DFT results

Crystal; Space group; Case; expt.; Method; Remark; Valence band maximum below the vacuum level [eV]
(110)-oriented SiO2 surface; No. 82; thickness t = 12.5 Å; SiO2 (amorphous): ionisation energy 9.4 eV; PBE; -; 8.09
(11-20)-oriented Mg2AsI surface; No. 156; thickness t = 4.1 Å; -; LDA; -; 5.26
Sb3GaSe4Te2; -; nanosheet; -; PBEsol; doubtful; 4.82
(11-20)-oriented B4 MgO surface; -; thickness t = 5.0 Å; MgO (Fm-3m): ionisation energy 6.7 eV (MIES); HSE06+D3(BJ); -; 6.47
(010)-oriented GaAl2P3 surface; No. 44; thickness t = 5.8 Å; -; WC; -; 5.54
PbSe; No. 63; nanosheet, 4 layers thick; -; rev-vdW-DF2; -; 4.63
(010)-oriented AgCuS surface; No. 63; thickness t = 13.4 Å; -; r²SCAN; -; 4.92
(100)-oriented SiGe surface; No. 51; H-capped slab of thickness 9.9 Å; -; PBE; -; 4.56
(110)-oriented CaBrCl surface; No. 10; thickness t = 7.1 Å; -; LDA; -; 7.02
r-BN; -; nanosheet, 3 layers thick; -; LDA; doubtful; 5.85
Bi2Te3; -; nanosheet; -; HSE06@PBE; -; 5.60
Ga2TeSe; P-3m1; sheet, 4 layers; -; r²SCAN+D3(BJ); -; 4.97
Ta2O5; -; (010) film, about 13 Å thick; -; PBEsol; -; 5.64
WMoS4; -; selenium atom occupying a sulfur lattice site (SeS) (next to 1 Mo and 2 W) in a sheet, 1/24 substitution; -; PBE; doubtful; 5.66
(11-20)-oriented MgGeN2 surface; No. 166; thickness t = 8.9 Å; -; PBEsol; -; 4.41
(11-20)-oriented CdHgTe2 surface; No. 156; thickness t = 9.2 Å; -; PBE+D3(BJ); -; 5.14
Sc2Te3; R-3m; sheet, 2 layers; -; LAK; -; 5.42
(100)-oriented MgZn4S5 surface; No. 82; thickness t = 12.8 Å; -; PBEsol; -; 6.06
InAs; -; (110) slab, thickness ~9 Å, Sb replacing the outermost As atoms; -; LDA; -; 4.61
(100)-oriented Ga2AlAsSb2 surface; No. 44; thickness t = 6.4 Å; -; PBE; -; 4.72
orthorhombic GeSe; -; nanosheet, 3 layers thick; GeSe (orthorhombic (GeS-type, Pnma)): ionisation energy 5.47 eV (photoemission); RPBE; -; 4.47
(11-20)-oriented In2Ga3As5 surface; No. 160; thickness t = 4.1 Å; -; LDA; -; 5.26
GeBiSbTe4; No. 160; nanosheet, 2 layers thick; -; LDA; doubtful; 4.99
argutite (GeO2); -; (100) facet, thickness t = 6.7 Å; -; RPBE; -; 8.33